First-principles data

Formula; Space group; System; Functional; Remark; Result; measured
Ti2InN3(10-10) slab; P-3m1, trigonal; film 8.0 angstroms in thickness; DFT-PBEsol; -; surface formation energy 1.67 J m⁻²; -
Ta3CN2(010) slab; Amm2, orthorhombic; film 13.8 angstroms in thickness; RPBE; -; work function φ 4.07 eV; -
MoCo2B4(001) slab; Immm, orthorhombic; film 12.4 angstroms in thickness; DFT-PBE; -; electronic density of states near the Fermi level (within about 0.2 eV) 0.416 states/eV per atom; -
ordered CoGe0.5Si0.5(100) slab; P2_1, monoclinic; film 17.9 angstroms in thickness; DFT (LDA); -; work function φ 4.81 eV; -
NiO; P42/mmc; (101) surface, 12.1 Å film; PBEsol+U; -; valence band maximum below the vacuum level 6.14 eV; NiO (Fm-3m): ionisation energy = 5.4 eV
NbW2Mo; C2/m, monoclinic; Nb_Mo^{×} defect, 32-atom supercell; DFT-PBE; -; electronic density of states near the Fermi level (within about 0.4 eV) 0.485 states/eV per atom; -
In2TeSe; R3m; -; PBE+D3(BJ); -; volume 32.1 Å³/atom; -
ordered Ga0.5Al0.5P(100) slab; P-4m2, tetragonal; film 9.7 angstroms in thickness; DFT-PBE; -; valence band maximum below the vacuum level 5.52 eV; -
Ta3Ge4Si2(001) slab; C222, orthorhombic; film 13.3 angstroms in thickness; DFT (r2SCAN); -; work function φ 4.35 eV; -
ordered Sc0.5Al0.5N; P-3m1, trigonal; Sn_Sc defect (site 1 of 2), 1 out of 12; PET-OMat-S (machine-learned potential); -; substitutional energy 5.31 eV; -
Pt6GeGa2; P-6; -; DFT (r2SCAN); -; volume 15.4 Å³/atom; -
M'-YTaO4; P2/c; N substituting for O (3-fold site), 3.12% N; DFT (LDA); -; "computed widest gap in the density of states around E_F 2.793 eV; computed ε(lowest unoccupied) − ε(highest occupied) 0.473 eV"; YTaO4 (P2/c): optical gap = 5.1 eV (at an unstated temperature, from absorption and luminescence, on a powder)
PbSc2SnO6; R3, rhombohedral; -; DFT-PBEsol; -; electron band mass 0.74 m0; -
In3As2Sb(100) slab; I-4m2, tetragonal; film 6.6 angstroms in thickness; SCAN; -; valence band maximum below the vacuum level 4.82 eV; -
TiFe3Co2(100) slab; Cmmm, orthorhombic; film 6.0 angstroms in thickness; DFT-PBE; doubtful; "electronic density of states near the Fermi level (within about 0.2 eV) 0.893 states/eV per atom; spin polarisation near the Fermi level -54.77 %; maximum local spin moment 2.611 μB"; -
AlRhCo2(110) slab; Pmmm, orthorhombic; film 6.3 angstroms in thickness; DFT (LDA); -; magnetic moment per atom 0.77 μB per atom; -
Bi2Sb2S3Te3; -; sheet; DFT-PBEsol; -; electron affinity 4.78 eV; -
hexagonal InN; -; O_N defect, 1 out of 18; DFT (LDA); -; substitutional energy -2.51 eV; -
NaTaN2(11-20) slab; R-3m, rhombohedral; film 7.8 angstroms in thickness; DFT (r2SCAN); -; surface formation energy 1.93 J m⁻²; -
HfO2; Pca21; -; HSE06@PBE; -; computed bandgap energy 6.18 eV; HfO2 (phase not stated): band gap = 5.5 eV (bulk)
ordered In0.75Ga0.25P; Cm, monoclinic; -; r2SCAN+rVV10; doubtful: it includes the strain energy of another functional's geometry; formation energy from the elements -0.37 eV per atom; -
ordered AlP0.6Sb0.4(100) slab; I-4m2, tetragonal; film 4.1 angstroms in thickness; DFT-PBE; doubtful: it includes the strain energy of another functional's geometry; surface formation energy 0.57 J m⁻²; -
diamond cubic Si(111) slab; Fd-3m, cubic; slab thickness 12.6 Å, H-passivated; HSEsol; -; valence band maximum below the vacuum level 5.18 eV; -
PbSnSe3; R3m, rhombohedral; atomically thin sheet, 1-layer slab; PET-OMAD-S (machine-learned potential); doubtful: it includes the strain energy of another functional's geometry; formation energy from the elements -0.33 eV per atom; -
SnGeSb4Se8; Cm; -; PBE+D3(BJ); -; formation energy from the elements -0.29 eV per atom; -
LaSO; Cmce; (110) surface, 8.1 Å film; DFT-PBE; -; computed minimum vertical band gap 2.040 eV; -
SnGeSSe3; -; atomically thin sheet; DFT-PBEsol; doubtful; electron affinity 5.46 eV; -
6H-ZnS(10-10) slab; P6_3mc, hexagonal; film 10.9 angstroms in thickness; WC; -; valence band maximum below the vacuum level 5.12 eV; ZnS (phase not stated): ionisation energy = 7.5 eV (photothreshold)
LuScSiGeO7; P1; -; DFT-PBEsol; -; "density 5.269 g/cm3; avg. NN distance r_NN 1.764 Å; a 4.806 Å; lattice parameter b 5.453 Å; c 5.511 Å; avg. distance from Si to its 4 NNs 1.644 Å"; -
Sb2SeTe2; R3m, rhombohedral; atomically thin sheet, 1-layer slab; r2SCAN+D3(BJ); -; electron band mass 0.12 m0; -
HfWC; -; thin (11-20)-oriented layer, ~8 Å thick, outermost Hf replaced by Ta; vdW-DF-cx; -; work function φ 4.03 eV; -
Cd3SSe2; Immm; (001) surface, 11.8 Å film; PET-MAD-S 1.6 (machine-learned potential); -; surface formation energy 0.56 J m⁻²; -